compound & symmetry & case & theory & result & measured \\
\hline
Ca6PtAg & Amm2 & +1.5% uniaxial strain along [010] & DFT (r2SCAN) & a 9.520 Å; lattice constant b 4.231 Å; cell length c 12.91 Å; calculated density 3.470 g/cm^3; mean NN distance 3.069 Å; shortest bond length from Ag to its first coordination sphere 3.136 Å & - \\
Li2PtH6 & Fm-3m & - & DFT (r2SCAN) & a 6.691 Å; calculated density 4.768 g/cm^3; mean NN distance 1.793 Å; shortest bond length from Li to its first coordination sphere 2.366 Å; maximum distance from Li to its first-shell neighbors 2.366 Å & a = 6.768 Å (295 K, powder X-ray diffraction) \\
In5AlP4Sb2 & P3m1, No. 156 & +0.75% uniaxial strain along [1-100] & DFT (r2SCAN) & a 4.292 Å; cell length c 21.06 Å; calculated density 4.814 g/cm^3; mean NN distance 2.570 Å; shortest bond length from Al to its first coordination sphere 2.363 Å; maximum distance from Al to its first-shell neighbors 2.561 Å & - \\
AgCuAl2O4 & P-6m2, No. 187 & +1% biaxial strain in the (0001) plane & DFT (r2SCAN) & a 2.891 Å; cell length c 11.75 Å; calculated density 5.649 g/cm^3; mean NN distance 1.923 Å; shortest bond length from O to its first coordination sphere 1.864 Å; maximum distance from O to its first-shell neighbors 2.110 Å & - \\